Computed values

[optB88-vdW] B2 MgAu: calculated band gap = 0.0 eV
[DFT (PBEsol)] hexagonal CrSi2: shear modulus (Hill average) = 167.2 GPa, Young's modulus (Hill average) = 396.9 GPa, elastic constant C11 = 434.5 GPa, elastic constant C12 = 73.63 GPa, elastic constant C13 = 111.9 GPa; vs experiment: shear modulus = 147 GPa, Young's modulus = 354.6 GPa (single crystal), C11 = 372.2 GPa (single crystal), C12 = 45.3 GPa (single crystal), C13 = 82.6 GPa (single crystal)